Computed values

MgGa (Pm-3m) by r²SCAN+SOC => volume 18.7 A^3/atom [experimental value: MgGa (I41/a): volume 19.16 Å³/atom (diffraction)]
ordered In0.6Ga0.4As (R3m, #160) by SevenNet-l3i5 (machine-learned potential) => volume 27.3 A^3/atom
As3O4I (P4/mmm) by LDA => volume 14.4 A^3/atom
CsRbGe2F6 (Pm) by N12 => volume 21.8 A^3/atom
ZnSiP2 (Pna21) by PBEsol => volume 18.7 A^3/atom
Pt3CaSr2Si6 (C2/m, #12) by SevenNet-0 (machine-learned potential) => volume 20.0 A^3/atom
Cu5Ir2 (C2/m, #12) by HISS => volume 12.6 A^3/atom
SnNiLuLi (F-43m, #216), +1% biaxial strain in the (001) plane by r2SCAN => volume 16.8 A^3/atom
HgZnSeTe (P3m1, #156), +3% biaxial strain in the (001) plane by PBEsol => volume 29.4 A^3/atom
theta-manganese mononitride (I4/mmm, #139), +0.8% biaxial strain in the (001) plane by HSE06 => volume 9.5 A^3/atom
NbPO5 (P4/nmm), +0.8% biaxial strain in the (100) plane by SevenNet-0+D3(BJ) (machine-learned potential) => volume 12.5 A^3/atom [experimental value: unstrained NbPO5 (P4/n): volume 11.97 Å³/atom (diffraction)]
α-tungsten(VI) chloride, at 4 GPa by rVV10 => volume 21.8 A^3/atom [experimental value: WCl6 (R-3) at ambient pressure: volume 25.50 Å³/atom (diffraction)]